[DFT-LDA] L12 Rh3Ta [Pm-3m]: V/N = 13.9 Å³ per atom; vs experiment: volume 14.38 Å³/atom (diffraction)
[r2SCAN+rVV10] NbCaO2N [Cc]: V/N = 12.5 Å³ per atom
[r2SCAN+rVV10] AlRbAs2 [P42/mnm]: V/N = 27.6 Å³ per atom
[r²SCAN] NaPF6 [R-3m]: V/N = 11.4 Å³ per atom; vs experiment: NaPF6 (Fm-3m): volume 13.79 Å³/atom (diffraction)